Crystal & Space group & System & Theory & Remark & Result & experiment \\
\hline
TiPtS3Se & - & sheet, on the lattice of SnPtS3Se & DFT (PBE) & - & average distance from each atom to its closest neighbor 2.423 Å; vertical distance between the top and bottom atoms 2.795 Å; mean distance d$_{avg}$ of the 6 nearest atoms from the Ti site 2.532 Å & - \\
CaH4MgO4 & - & sheet, on the lattice of CaH4CdO4 & HSE03 & - & valence band maximum below the vacuum level 5.85 eV & - \\
marcasite-type RuSb$_2$ & - & - & DFT (PBEsol) & without LO-TO splitting & highest-frequency Γ mode without LO–TO splitting 249 cm⁻¹ & - \\
VHf$_2$NbC$_4$ & Pmmm & ε$_{biax}$ = -1% in the (001) plane & DFT (PBEsol) & - & V/N 11.0 A^3/atom & - \\
In3Al2P4Sb & Cm & - & GW (G₀W₀@PBEsol) & - & computed E$_g$ (direct) 1.386 eV & - \\
6H-GeC & P6$_3$mc & initial structure: P63mc & SevenNet-0 (machine-learned potential) & - & enthalpy of formation 0.41 eV per atom & - \\
Tl$_3$VSe$_4$ & I$\bar{4}$3m & - & DFT (PBE) & without LO-TO splitting & highest-frequency Γ mode without LO–TO splitting 361 cm⁻¹ & highest zone-centre phonon 365.9 cm⁻¹ (300 K, Raman) \\
Hf$_3$NiSi$_4$ & Pm & - & DFT (PBEsol) & - & density of states within about 0.2 eV of the Fermi energy 0.461 states/eV per atom & - \\
CsCaI2Br & Pmmm & -1% biaxial strain in the (001) plane & DFT (PBEsol) & - & V/N 40.3 A^3/atom & - \\
Mn2PAs & P-6m2 & - & DFT (PBE) & - & V/N 14.4 A^3/atom & - \\
AuBiTeSe & R3m & - & LAK & doubtful: it includes the strain energy of another functional's geometry & enthalpy of formation -0.01 eV per atom & - \\
berndtite (SnS$_2$) & P$\bar{3}$m1 & - & PBE+D3(BJ) & - & lowest optical-branch frequency at the BZ center (negative for an imaginary mode) 201.3 cm⁻¹; ε$_∞$ (isotropic average) 8.115; isotropically averaged refractive index n(λ → ∞) 2.849 & electronic permittivity 7.6 (in the basal plane), refractive index 2.85 (at 589 nm, middle principal value) \\
Y3Al2InN6 & P31m & - & DFT (PBEsol) & - & compression modulus 133 GPa & - \\
TiMo$_3$C$_4$ & C2/m & ε$_{biax}$ = +0.5% in the (001) plane & DFT (PBEsol) & - & density of states within about 0.2 eV of the Fermi energy 0.435 states/eV per atom; total energy per atom referenced to zero strain 0.975 meV/atom; mean in-plane normal stress in the tension-positive convention 3.471 GPa & - \\
WC-type NbN & - & -2.4% (10$\bar{1}$0) biaxial strain, out-of-plane dimension fixed & DFT (PBE) & - & density of states within about 0.2 eV of the Fermi energy 0.120 states/eV per atom; total energy per atom referenced to zero strain 33.97 meV/atom; mean in-plane normal stress in the tension-positive convention -21.58 GPa & - \\
In$_3$PAs$_2$ & Imm2 & - & r2SCAN meta-GGA & - & computed band gap E$_g$ 0.37 eV & In3PAs2 (alloy, F-43m): band gap 0.7 eV (0 K, transmission edge and photoluminescence) \\